Crystal & Space group & Functional & Result & measured \\
\hline
CaPb3 & Pm-3m & DFT-r2SCAN & volume 30 Å³ per atom & volume 29.25 Å³/atom (diffraction) \\
Ag2Zr5Se11 & C2/m & r2SCAN+rVV10 & magnetic moment 0.0 μB per atom & - \\
SrMn2P2 & I4/mmm & DFT-r2SCAN & largest atomic moment 3.63 μB; magnetisation 0.00 T; lead of parallel spins over the best other order -474 meV per magnetic atom & - \\
LuAgSb2 & P4/nmm & DFT-r2SCAN & magnetic moment 0.0 μB per atom & - \\
CaSnBr4 & C2/m & DFT-HSE06 & theoretical least direct gap 3.38 eV & - \\
Rb3NaPbO4 & P-1 & DFT-r2SCAN & magnetic moment 0.0 μB per atom & - \\
Ca2MnTcO6 & C2/m & DFT-r2SCAN & magnetic moment 0.0 μB per atom & - \\
Zn2NCl & Pna21 & DFT-HSE06 & theoretical band gap 3.6 eV & band gap 3.21 eV \\
CrRuF7 & P-1 & r2SCAN+U & volume 12 Å³ per atom & - \\
GdLuAl6 & Fm-3m & DFT-r2SCAN & magnetic moment 0.0 μB per atom & - \\
indium(III) molybdate & R3 & DFT-r2SCAN & volume 20 Å³ per atom & - \\
YbMgPb & Pnma & DFT-r2SCAN & shear modulus 28.8 GPa; Young's modulus 71 GPa & - \\